Simulation summary

compound & symmetry & system & theory & result & experimental value \\
\hline
rhombohedral potassium lanthanum sulfide (KLaS2) & R-3m, no. 166 & uniaxially strained by -1.5% along [1-100] & SOGGA & calculated electronic band gap 2.44 eV & KLaS2 (R-3m): band gap 3.82 eV (doped, band edge in photoluminescence excitation) \\
cubic ordered Zr0.75Ti0.25O2 & P-43m, no. 215 & under biaxial strain of -0.8% in the (001) plane & GGA-PBEsol & volume 10.6 Å3/atom & - \\
tetragonal IrNiGe4 & P4/mmm, no. 123 & - & HSE06 & volume 16.1 Å3/atom & - \\
orthorhombic Pb2OFBr & Cmme, no. 67 & - & GGA-PBEsol & volume 21.4 Å3/atom & - \\
ZrTi3C4 & I4/mmm & - & GAM & formation energy from the elements -0.19 eV/atom & - \\
tetragonal YLuAgO2 & I4mm, no. 107 & - & HISS & calculated electronic band gap 0.00 eV & - \\
Ti4CoSi & I422 & - & LAK & near-Fermi-level density of states (DOS, window half-width ≈ 0.2 eV) 1.257 states/eV per atom & - \\
SrAg5 & F-43m & - & r²SCAN+SOC & near-Fermi-level density of states (DOS, window half-width ≈ 0.2 eV) 0.446 states/eV per atom & - \\
Cd4HgSe2Te3 & R3m & - & EV93 & calculated electronic band gap 0.49 eV & - \\
In4SbP3 & Pm-3m & - & GGA-PBEsol & volume 22.3 Å3/atom & - \\
SnSi5C6 & P3m1 & -1.6% biaxial strain in the (0001) plane & r²SCAN & strain energy per atom 10.23 meV atom⁻¹; half-trace of the in-plane stress tensor (compression negative) -9.279 GPa & - \\
cubic LaYPtPd & F-43m, no. 216 & - & GGA-PBEsol & near-Fermi-level density of states (DOS, window half-width ≈ 0.2 eV) 0.705 states/eV per atom; avg. Fermi velocity vF 5.718 10⁵ m/s; G_Hill 23.96 GPa; VRH Young's modulus 66.44 GPa; elastic tensor component C11 138.4 GPa; elastic tensor component C12 77.09 GPa & - \\
orthorhombic Ti3MoCo2 & Fmm2, no. 42 & - & r²SCAN & formation energy from the elements -0.15 eV/atom & - \\
tetragonal AuAg3 & I4/mmm, no. 139 & under biaxial strain of -1% in the (001) plane & GGA-PBEsol & near-Fermi-level density of states (DOS, window half-width ≈ 0.2 eV) 0.259 states/eV per atom; avg. Fermi velocity vF 12.92 10⁵ m/s; strain energy per atom 1.276 meV atom⁻¹; half-trace of the in-plane stress tensor (compression negative) -1.269 GPa & - \\
cubic antiperovskite Ca3GeO & - & - & LDA & volume 19.5 Å3/atom & volume 21.14 Å³/atom (diffraction) \\
tetragonal Sr2AuO4 & I4/mmm, no. 139 & - & HSE06 & near-Fermi-level density of states (DOS, window half-width ≈ 0.2 eV) 0.048 states/eV per atom & - \\